Measurements on SnS (orthorhombic distorted rocksalt) find a band gap of 1.1 eV. Measurements on SnS (orthorhombic, Pnma) find a smallest direct gap of 1.3 eV (approximate). HSE06 gives SnS in Ama2 a calculated lowest direct bandgap of 1.35 eV and a calculated band gap with SOC of 0.68 eV.
HSE06 gives Mg2CdS3 in Cmc2_1 a calculated lowest direct bandgap of 3.70 eV.
HSE06 predicts that MgZn4S5 in P3m1 has a calculated lowest direct bandgap of 3.15 eV.
HSE06 gives Zn3InAl5Se12 in C2 a calculated lowest direct bandgap of 2.74 eV and a calculated band gap with SOC of 2.65 eV.
HSE06 predicts that KNaTa2O6 in R3m has a calculated lowest direct bandgap of 3.75 eV and a calculated band gap with SOC of 3.62 eV.
r2SCAN gives BeTiN2 in Pna21 a calculated lowest direct bandgap of 2.82 eV.
r2SCAN+rVV10 gives Cs3SeS4 in P1 a calculated lowest direct bandgap of 1.75 eV.
HSE06 gives La3Bi5O8I4Cl4 in Pmm2 a calculated lowest direct bandgap of 3.07 eV.
HSE06 predicts that platinum(II) sulfate (PtSO4) in Im-3m has a calculated lowest direct bandgap of 2.45 eV.
As measured, CdCr2Se4 (Fd-3m) has an optical gap of 1.3 eV (spinel, 298 K) and a band gap of 1.3 eV (300 K). HSE06 gives spinel CdCr2Se4 in Fd-3m a calculated lowest direct bandgap of 1.64 eV and a calculated band gap with SOC of 1.12 eV.
HSE06 gives OsC2O2I2 in P2_1/c a calculated lowest direct bandgap of 3.28 eV and a calculated band gap with SOC of 3.11 eV.
HSE06 predicts that NaPr9Si6O24S2 in P3 (remark: 4f levels left out) has a calculated lowest direct bandgap of 4.27 eV.
HSE06 gives LuWO5 in C2/c a calculated lowest direct bandgap of 3.15 eV, a D_calc of 5.35 g/cm^3 and an energy relative to competing phases of 232 meV atom⁻¹.
Measurements on La2Se3 (I-43d) find a band gap of 2.3 eV. Measurements on La2Se3 (cubic, I-43d) find a density of 6.15 g/cm³ (theoretical density). HSE06 gives lanthanum(III) selenide (La2Se3) in Pnma a calculated lowest direct bandgap of 1.32 eV, a calculated band gap with SOC of 1.17 eV and a D_calc of 6.07 g/cm^3.
HSE06 predicts that Li2Sr4MgZn3Ga2N8 in P1 has a calculated lowest direct bandgap of 2.45 eV and a calculated band gap with SOC of 2.44 eV.
r2SCAN predicts that Al2Si2O7 in C2/m has a calculated lowest direct bandgap of 6.22 eV.
When Sc2S3 (Fddd) is measured, the band gap is 2.8 eV. r2SCAN gives scandium(III) sulfide (Sc2S3) in R-3c a calculated lowest direct bandgap of 2.07 eV.
HSE06 gives Be2GeSiN4 in I-4 a calculated lowest direct bandgap of 4.83 eV.
HSE06 gives Cs3Y2I9 in P6_3/mmc a calculated lowest direct bandgap of 3.60 eV.
HSE06 gives Cd2GeAs4 in Pnma a calculated lowest direct bandgap of 0.92 eV.
HSE06+D3 predicts that CsCaSb in P4/nmm has a calculated lowest direct bandgap of 2.59 eV, a calculated band gap with SOC of 2.29 eV, a D_calc of 4.04 g/cm^3 and an energy relative to competing phases of -69 meV atom⁻¹.
r2SCAN predicts that Ca3GeSe2S2 in Cc has a calculated lowest direct bandgap of 1.36 eV.
r2SCAN predicts that NdBeSiBN4 in P31c (remark: 4f levels left out) has a calculated lowest direct bandgap of 2.55 eV.
HSE06 gives AgHgVO4 in Pnma a calculated lowest direct bandgap of 3.24 eV and a calculated band gap with SOC of 3.12 eV.
As measured, MgGeP2 (sphalerite, F-43m) has a band gap of 2.0 eV and a density of 2.92 g/cm³ (298 K, X-ray). HSE06 gives chalcopyrite magnesium germanium phosphide a calculated lowest direct bandgap of 2.11 eV, a calculated band gap with SOC of 2.10 eV, a D_calc of 2.99 g/cm^3 and an energy relative to competing phases of 3 meV atom⁻¹.
HSE06 predicts that TlLa3O6 in R-3 has a calculated lowest direct bandgap of 3.67 eV and a calculated band gap with SOC of 3.65 eV.
HSE06 gives Tl2ZnB2O5 in C2 a calculated lowest direct bandgap of 3.80 eV.
Measurements on Bi2O3 (P21/c) find a band gap of 2.85 eV (α, monoclinic). Measurements on Bi2O3 (β, tetragonal, P-421c) find a band gap of 2.58 eV. HSE06 predicts that monoclinic bismuth oxide has a calculated lowest direct bandgap of 3.59 eV and a calculated band gap with SOC of 3.08 eV.
HSE06 gives Cs2GeCl4 in Pnma a calculated lowest direct bandgap of 4.72 eV and a calculated band gap with SOC of 4.68 eV.
PBE0 gives AlIrTa2O8 in Cmm2 a calculated lowest direct bandgap of 3.80 eV, a D_calc of 9.16 g/cm^3 and an energy relative to competing phases of 21 meV atom⁻¹.
HSE06 gives Al3SbBr6 in P2_1 a calculated lowest direct bandgap of 4.25 eV.
Experiment gives Li2HgSnSe4 (Pmn21) a band gap of 1.93 eV (single crystal). HSE06 gives Li2HgSnSe4 in Pmn2_1 a calculated lowest direct bandgap of 1.90 eV and a calculated band gap with SOC of 1.77 eV.